Computed values

## ordered Mg0.25Zn0.75O (P-4m2), ε_biax = +3% in the (001) plane
DFT (PBEsol) results
volume: 11.9 Å3/atom

## Al4Cu4Mo3V (I4mm)
PET-MAD-S 1.6 (machine-learned potential) results
volume: 13.8 Å3/atom

## GeI6ScTl (P312)
DFT-LDA results
volume: 37.2 Å3/atom

## Hf2InC MAX phase (P63/mmc)
r2SCAN meta-GGA results
volume: 17.6 Å3/atom

## V2Zr (I4/mmm)
SevenNet-l3i5 (machine-learned potential) results
volume: 16.6 Å3/atom
observed: V2Zr (Fd-3m): volume 17.01 Å³/atom (diffraction)

## ordered NiGeS0.5Te1.5 (R3m)
r2SCAN+rVV10 results
volume: 21.9 Å3/atom

## ordered Ga0.75Al0.25P (P-4m2)
DFT (PBEsol) results
volume: 20.2 Å3/atom

## Hf2Pt6Sr3Ti (Cmmm)
HSE06 hybrid DFT results
volume: 21.0 Å3/atom

## Ag4PdSc (F-43m)
DFT (PBEsol) results
volume: 17.5 Å3/atom

## Cd4PbSe3Te2 (Cm)
DFT (PBEsol) results
volume: 31.6 Å3/atom

## CaRh2GeP (I4mm)
PET-OMAD-S (machine-learned potential) results
volume: 16.4 Å3/atom

## N2Zr3 (R3m)
r2SCAN meta-GGA results
volume: 14.6 Å3/atom

## LiTe2V (P6_3/mmc), ε_biax = -1% in the (0001) plane
DFT-LDA results
volume: 19.9 Å3/atom

## CuLaO2 (C2/m)
HSE06 hybrid DFT results
volume: 18.1 Å3/atom
observed: CuLaO2 (R-3m): volume 18.10 Å³/atom (diffraction)

## Ba2SrRuO6 (I4/m), -0.5% biaxial strain in the (001) plane
SOGGA11 results
remark: not the ground state
volume: 16.1 Å3/atom

## L12 Pt3Zr, ε_biax = -0.75% in the (001) plane
EAM (force field) results
volume: 17.5 Å3/atom
observed: unstrained Pt3Zr (Pm-3m): volume 15.88 Å³/atom (diffraction)